| formula | space group | system | measured | method | remark | result |
|---|---|---|---|---|---|---|
| Sr$_2$CuO$_2$Cl | R-3m | keeping the Sr$_2$CuO$_2$Br lattice | - | r2SCAN | - | calculated minimum direct band gap 2.926 eV |
| sodium aluminum sulfide (NaAlS$_2$) | R3m | - | - | HSE06 | - | calculated minimum direct band gap 4.037 eV |
| potassium metagallate (KGaO$_2$) | Pna2$_1$ | - | - | LDA | - | calculated minimum direct band gap 3.091 eV |
| HfZr$_3$Se$_6$Te$_2$ | P3m1 | (0001) biaxial strain, ε$_∥$ = +1.5%, ε$_⊥$ = 0 | - | mBEEF | doubtful: the gap is so narrow that the bands may be crossed or inverted | calculated minimum direct band gap 0.493 eV |
| NaBO2 | I-42d | - | - | PBEsol | - | calculated minimum direct band gap 6.369 eV |
| LiY$_2$AuO$_2$Te$_2$ | P-4m2 | uniaxial strain ε = +0.8% along [100] | - | evGW0@r2SCAN | - | calculated minimum direct band gap 2.293 eV |
| magnesium acetylide (MgC$_2$) | P4$_2$/mnm | +1.6% isotropic strain within the (110) plane | - | sX-LDA | - | calculated minimum direct band gap 3.610 eV |
| GaAlO3 | R3c | - | GaAlO3 (alloy, R-3c): band gap = 6.45 eV (film, XPS energy-loss onset) | HSE06 | - | calculated minimum direct band gap 5.981 eV |
| CdAlSiN$_3$ | P2$_1$ | +3% isotropic strain within the (100) plane | - | HSEsol | - | calculated minimum direct band gap 3.877 eV; total energy per atom referenced to zero strain 24.52 meV atom⁻¹; mean in-plane stress (negative in compression) 11.57 GPa |
| In$_5$Ga$_2$P$_5$As$_2$ | R3m | under 3 GPa | - | DD-RSH-CAM | - | calculated minimum direct band gap 1.089 eV |
| cesium lead fluoride (CsPb$_2$F$_5$) | I4/mmm | uniaxial strain ε = -0.8% along [100] | - | r2SCAN+rVV10+SOC | - | calculated minimum direct band gap 3.600 eV |
| arsenopyrite-type iridium pernitride | - | uniaxial strain ε = +1.5% along [100] | - | HSE06 | - | calculated minimum direct band gap 1.825 eV; total energy per atom referenced to zero strain 4.920 meV atom⁻¹; stress along the uniaxial loading direction (positive for tension) 11.59 GPa |